DFT results

stannite Cu2CdGeSe4 (I-42m, #121), uniaxial strain ε = +1.6% along [100] by PET-OMat-S+D3(BJ) (machine-learned potential) (remark: without LO-TO splitting) → highest Γ-point phonon frequency 265 cm^-1 [expt.: unstrained Cu2CdGeSe4 (Pmn21): highest zone-centre phonon 277 cm⁻¹ (powder, 295 K, micro-Raman)]
B7P2As3Sb2 (R3m, #160) by PET-MAD-S 1.6 (machine-learned potential) (remark: without LO-TO splitting) → highest Γ-point phonon frequency 800 cm^-1
Rb5TlC2O6F2 (Pm) by PBEsol (remark: without LO-TO splitting) → highest Γ-point phonon frequency 1421 cm^-1
GaAl2P2As (P3m1, #156) by r2SCAN (remark: without LO-TO splitting) → highest Γ-point phonon frequency 441 cm^-1
ordered Cs0.75Rb0.25AsH (P1, #1) by PBEsol (remark: without LO-TO splitting) → highest Γ-point phonon frequency 1943 cm^-1
Rb2AuCuSe2 (C2/m) by SOGGA11 (remark: without LO-TO splitting) → highest Γ-point phonon frequency 290 cm^-1
La3Y3Bi3Te2Se (Cm, #8), at 4 GPa by PET-MAD-S 1.6 (machine-learned potential) (remark: without LO-TO splitting) → highest Γ-point phonon frequency 165 cm^-1
HgCdSe2 (Pmc21) by AM05 (remark: without LO-TO splitting) → highest Γ-point phonon frequency 193 cm^-1